Crystal	Symmetry	Method	D_calc [g/cm^3]	Average nearest-neighbor distance ⟨d_NN⟩ [Å]	a [Å]	Unit-cell edge length b [Å]	Unit-cell parameter c [Å]	Average nearest-neighbor distance at the 8-coordinate Hf site [Å]	expt.
orthorhombic Hf1 Te5	Cmcm	r2SCAN+rVV10	6.719	2.879	3.980	14.73	13.77	2.957	density 6.858 g/cm³ (X-ray lattice constants), a = 3.974, b = 14.492, c = 13.73 Å (diffraction, on the paper's own axes)